Calculated properties

We ran WC on zinc-blende AlP [F4̄3m] and found that its longitudinal speed of sound in a polycrystal is 7.901 km/s, its transverse speed of sound in a polycrystal is 4.429 km/s and its elastic Debye temperature is 534.1 K. Measurements on it find a Debye temperature of 687 K (300 K).
When the (110) face of B1 ZnO (film 7.7 angstroms in thickness) is calculated with PET-OMat-S (machine-learned potential), the surface energy is 1.4 J/m².
When CaN₂ [I4/mmm] is calculated with DFT-PBE, the density of states within about 0.2 eV of the Fermi level is 0.459 states/eV per atom and the mean Fermi velocity is 5.326 10⁵ m/s.
When α-Mg₃Bi₂ is calculated with DFT-PBE, the volume is 29 Å³ per atom.
When a P atom occupying a S lattice site in LiScS₂ [R3̄m] (1 out of 26) is calculated with AM05 (remark: doubtful: the moment doesn't fit the electron count, so bands are partly filled on this k-mesh), the net spin moment of the cell is 0.791 μB and the largest spin moment on one atom is 0.244 μB.
We ran DFT-PBEsol on the (112̄0) face of CoAgCu₂Al₆ [P3m1] (film 4.1 angstroms in thickness) (remark: doubtful) and found that its density of states within about 0.2 eV of the Fermi level is 0.552 states/eV per atom.
We ran DFT-PBE on the (010) face of MgSiAs₂ [Pna2₁] (film 8.4 angstroms in thickness) and found that its surface energy is 0.5 J/m².
We ran HSE06@PBE on the (101̄0) face of GaN (film 8.4 angstroms in thickness) and found that its theoretical band gap is 2.6 eV. Experimentally, bulk GaN (wurtzite, P63mc) has a band gap of 3.51 eV (2 K).
We ran PBE+D3(BJ) on As substituting for Se (site 3 of 4) in In2TeSe [P1] (1 in 8) (remark: doubtful) and found that its substitution energy is 1.4 eV.
We ran DFT-PBEsol on a (001) film of Co (about 9 Å thick) and found that its density of states within about 0.2 eV of the Fermi level is 1.183 states/eV per atom, its spin polarisation near the Fermi level is -75.65 % and its largest spin moment on one atom is 1.826 μB.
When ordered CdSi₀.₅Ge₀.₅As₂ [I4̄] is calculated with DFT-r2SCAN, the transverse speed of sound in a polycrystal is 2.492 km/s and the elastic Debye temperature is 284.3 K.
We ran rVV10 on InSe [P1̄] and found that its theoretical band gap is 0.6 eV. Measurements on InSe (γ, R3m) find a band gap of 1.25 eV (single crystal, 298 K, PL peak energy, exfoliated multilayer flake about 20 nm thick, photoluminescence).